Computed values

Q: What does HSE06@PBE give for a (101)-oriented surface of t-HfO₂ (11.9 Å film)?
A: The ionization energy is 7.99 eV.

Task: estimate the PBE result for the (11-20) surface of BiSb (R3m) (6.7 Å film).
Answer: ionization energy 4.57 eV

Q: What does LDA give for a (100)-oriented surface of GeSi₅ (Imm2, no. 44) (3.9 Å film, hydrogen-capped)?
A: The ionization energy is 5.22 eV.

As measured, GeS0.5Se0.5 (alloy, Pnma) has an ionisation energy of 5.6 eV (XPS).
Task: estimate the HSE06@PBE result for an isolated sheet of ordered GeS₀.₅Se₀.₅ (P2₁/m, no. 11) (2 layers).
Answer: ionization energy 4.86 eV